First-principles data

AuIn8Pb2 (space group P4/mmm, no. 123) by a learned potential, on a structure that the potential relaxed and DFT didn't -> MLIP-relaxed volume (no DFT relaxation) 25.79 Å³/atom, E_f (MLIP energy and geometry, not DFT-relaxed) -0.016 eV atom⁻¹, ΔE_MLIP vs. competing phases (MLIP-relaxed, not DFT-relaxed) 52 meV per atom
BaCuSbTe (space group Pnma) by a learned potential, on a structure that the potential relaxed and DFT didn't -> MLIP-relaxed volume (no DFT relaxation) 28.41 Å³/atom, E_f (MLIP energy and geometry, not DFT-relaxed) -0.914 eV atom⁻¹, ΔE_MLIP vs. competing phases (MLIP-relaxed, not DFT-relaxed) 152 meV per atom
Ir2ZnSn2 (space group P-4c2, no. 116) by a learned potential, on a structure that the potential relaxed and DFT didn't -> MLIP-relaxed volume (no DFT relaxation) 17.61 Å³/atom, E_f (MLIP energy and geometry, not DFT-relaxed) -0.219 eV atom⁻¹, ΔE_MLIP vs. competing phases (MLIP-relaxed, not DFT-relaxed) 83 meV per atom
Li2Pd (space group Fm-3m, no. 225) by a learned potential, on a structure that the potential relaxed and DFT didn't -> MLIP-relaxed volume (no DFT relaxation) 17.36 Å³/atom, E_f (MLIP energy and geometry, not DFT-relaxed) -0.087 eV atom⁻¹, ΔE_MLIP vs. competing phases (MLIP-relaxed, not DFT-relaxed) 260 meV per atom; vs expt.: Li2Pd (P6/mmm): volume 14.09 Å³/atom (diffraction)